Calculated properties

## Cd₃STe₂ in #156
r2SCAN+rVV10 results
energy of formation: -0.56 eV/atom

## MoNbTe₄ in #187
rev-vdW-DF2 results
energy of formation: -0.33 eV/atom

## Mg3Os2P2 in C2/m
r²SCAN results
energy of formation: -0.26 eV/atom

## Ca₂SSe₂Zn in #36
HSE results
energy of formation: -1.69 eV/atom

## AgAl₅S₈ in #81
r²SCAN results
energy of formation: -1.12 eV/atom

## L12 PbPd₃
r²SCAN results
energy of formation: -0.32 eV/atom
experiment: formation enthalpy -118 kJ/mol, or -0.307 eV per atom (give or take 0.032, by direct synthesis calorimetry)

## O₅ScTi₂ in #15
r²SCAN results
energy of formation: -3.43 eV/atom

## InNaP₂Se₆ in #43
r²SCAN results
energy of formation: -0.52 eV/atom

## Ag2CuFeO4 in C2/m
r2SCAN+U results
energy of formation: -0.81 eV/atom

## hexagonal O₄PY
r²SCAN results
energy of formation: -3.25 eV/atom

## SC16 AsGa in #205
r²SCAN results
energy of formation: -0.29 eV/atom
experiment: AsGa (F-43m): formation enthalpy -17 kcal/mol (298 K)

## B₂Fe₂Ho in #139
r2SCAN+rVV10 results
energy of formation: -0.39 eV/atom

## Na2Ni3O5 in P-1
r2SCAN+U results
energy of formation: -1.32 eV/atom

## Al₃La₄O₁₀ in #139
GGA-PBEsol results
energy of formation: -3.32 eV/atom

## ordered Ta₀.₂₅Nb₀.₇₅Te₂ in #164, no spin
vdW-DF3-opt2 results
energy of formation: -0.39 eV/atom

## Pb₃SnTe₄ in #65
r2SCAN+rVV10 results
energy of formation: -0.43 eV/atom

## CsHgScTe3 in Cmcm
r2SCAN+rVV10 results
energy of formation: -1.05 eV/atom

## MoO₄Pd in #2
r2SCAN+U results
energy of formation: -1.42 eV/atom

## GeSc₄Te₄ in #12
r2SCAN+D4 results
energy of formation: -1.34 eV/atom

## La₂NiO₆Zn in #14, no spin
r2SCAN+U results
energy of formation: -2.55 eV/atom

## AgGeLi₃ in #160
r2SCAN+rVV10 results
energy of formation: -0.29 eV/atom

## BaCa2MgSi2O8 in P-3
r2SCAN+rVV10 results
energy of formation: -3.33 eV/atom

## Ba₂N₂Zn in #139
r²SCAN results
energy of formation: -0.61 eV/atom

## murdochite-type MnNi₆O₈ in #225
r²SCAN results
energy of formation: -1.35 eV/atom

## GdKS₂ in #166
r²SCAN results
energy of formation: -2.15 eV/atom

## Mg₂N₄SiSn in #121
r2SCAN+rVV10 results
energy of formation: -0.92 eV/atom

## InPrRa₂Se₅ in #36
r2SCAN+rVV10 results
energy of formation: -1.87 eV/atom

## GaO₄Os in #14
r²SCAN results
energy of formation: -1.50 eV/atom

## NbNi₆Zr in #187
r²SCAN results
energy of formation: -0.35 eV/atom

## Fe₁₃Tc₃ in #38
r²SCAN results
energy of formation: 0.06 eV/atom

## orthorhombic perovskite NdO₃Rh
HSE results
energy of formation: -2.27 eV/atom

## Y3Ga5O12 in Ia-3d
HSE results
energy of formation: -2.68 eV/atom